Calculated properties

## barium disilicate (BaSi₂O₅) (space group Cmc2₁, no. 36)
PBE results
volume: 16 Å³ per atom
experiment: BaSi2O5 (Pnma): volume 15.05 Å³/atom (diffraction)